DFT results

With DFT-PBE, we obtain for Ga$_2$NAs (R3m, no. 160) a volume of 17.8 Å³/atom.
Calculations on PbGeMo$_2$Te$_6$ (R3, no. 146) with rev-vdW-DF2 yield an E$_{form}$ of 0.04 eV/atom.
With rVV10, we obtain for PdSeS (P21/c) (+1% uniaxial strain along [001]) a ΔE vs. the undeformed cell of 0.140 meV/atom and a σ (uniaxial, tension positive) of 0.164 GPa.
Calculations on CuCd$_4$As$_3$ (P$\bar{6}$m2, no. 187) (at p = 1.5 GPa) with DFT-PBEsol yield a density of states within about 0.2 eV of the Fermi energy of 0.321 states/eV per atom.
Calculations on HfVO$_4$ (Cmmm, no. 65) with r²SCAN+rVV10 yield a highest spin magnetic moment among all atomic sites of 1.010 μB.
With rev-vdW-DF2, we obtain for HfPdSe$_4$ (P2/m, no. 10) (-1.5% isotropic strain within the (100) plane) a volume of 22.4 Å³/atom.
Calculations on PbTiO3 (R3m) (on the lattice of BaTiO3) with DFT-PBE yield an elastic stiffness c11 of 177.9 GPa, an elastic stiffness c12 of 52.65 GPa, an elastic stiffness c13 of 12.47 GPa, an elastic stiffness c33 of 123.6 GPa and an elastic stiffness c44 of -69.24 GPa.
Calculations on MgLa2S4 (Fd-3m) with DFT-PBEsol yield a volume of 27.4 Å³/atom.
With DFT-PBEsol, we obtain for Sn$_3$C$_2$Ge (I$\bar{4}$m2, no. 119) (uniaxial strain ∥ [110]: +2%) a volume of 19.6 Å³/atom.
With SevenNet-l3i5 (machine-learned potential), we obtain for Cu$_3$ZnO$_4$ (Pmm2, no. 25) a bulk modulus B of 97 GPa.
Calculations on SrTl (Pm-3m) with r²SCAN+D3(BJ) yield a volume of 32.8 Å³/atom. As measured, it has a volume of 32.92 Å³/atom (diffraction).
With DFT (r2SCAN), we obtain for Cu3Ni (I4/mmm) (-1% uniaxial strain along [100]) a volume of 11.1 Å³/atom.
Calculations on NaH (Fm-3m) (-0.75% biaxial strain in the (001) plane) with WC yield a calculated bandgap energy of 3.67 eV.
With PET-MAD-S 1.6 (machine-learned potential), we obtain for WTeMo$_2$O$_{12}$ (Cm, no. 8) a volume of 13.9 Å³/atom.
With PET-OMat-S+D3(BJ) (machine-learned potential), we obtain for Na$_2$MgSe$_2$ (Ibam, no. 72) an E$_{form}$ of -1.16 eV/atom.
Calculations on Pb$_4$SnSe$_3$Te$_2$ (Cm, no. 8) with DFT (r2SCAN) (remark: doubtful) yield a CBM effective mass of 0.22 mₑ.